Simulation summary

Compound & Symmetry & System & experiment & Method & Remark & Result \\
\hline
2H-Ge & - & -1.5% uniaxial strain parallel to [112̄0] & - & HSE & - & computed Eg 0.33 eV \\
RhCuAl₂ intermetallic & #123 & under biaxial strain of +2% in the (001) plane, other dimensions fixed & - & GGA-PBEsol & - & D(E) averaged from about 0.2 eV below to about 0.2 eV above EF 0.339 states/eV per atom; average Fermi velocity 6.504 10⁵ m/s; strain energy Es 11.10 meV atom⁻¹; average in-plane normal stress (+ tensile, − compressive) 6.505 GPa \\
GeO₂ & #139 & - & GeO2 (phase not stated): formation enthalpy -535 kJ/mol, or -1.85 eV/atom & r²SCAN & - & E_form -1.67 eV/atom \\
Nb2CN & Cmmm & +0.75% shear strain between [010] and [001] & - & GGA-PBE & - & computed Eg 0.00 eV \\
ordered In₀.₅Ga₀.₅P & #156 & P3m1 configuration, 12% heteroatomic pairs & - & r²SCAN & doubtful: it includes the strain energy of another functional's geometry & E_form -0.39 eV/atom \\
NaAgFe₂O₃ (sodium silver iron oxide) & #19 & - & - & PBE+U & - & lattice parameter along the a axis 6.287 Å; b 6.451 Å; unit-cell parameter c 9.429 Å \\
PbCd₃Se₄ (lead cadmium selenide) & #8 & - & - & PET-OMat-S+D3(BJ) (machine-learned potential) & - & lowest optical-branch frequency at the BZ center (negative for an imaginary mode) 26.06 cm-1 \\
α-GeTe & #160 & - & Poisson's ratio 0.27 (resonant ultrasound spectroscopy at room temperature), longitudinal speed of sound 3.384 km/s (rhombohedral, ceramic, 300 K, ultrasonic flaw detector), transverse speed of sound 1.8 km/s (polycrystal, resonant ultrasound spectroscopy), Debye temperature 215.3 K (rhombohedral, ceramic, 300 K, from elastic constants, derived from ultrasonic sound velocities) & PET-MAD-S 1.6 (machine-learned potential) & - & C44 31.60 GPa; Poisson's ratio (Voigt–Reuss–Hill average) 0.189; aggregate compressional wave velocity VP 3.260 km/s; transverse wave speed cT in a polycrystalline solid 2.018 km/s; θD^el 218.6 K \\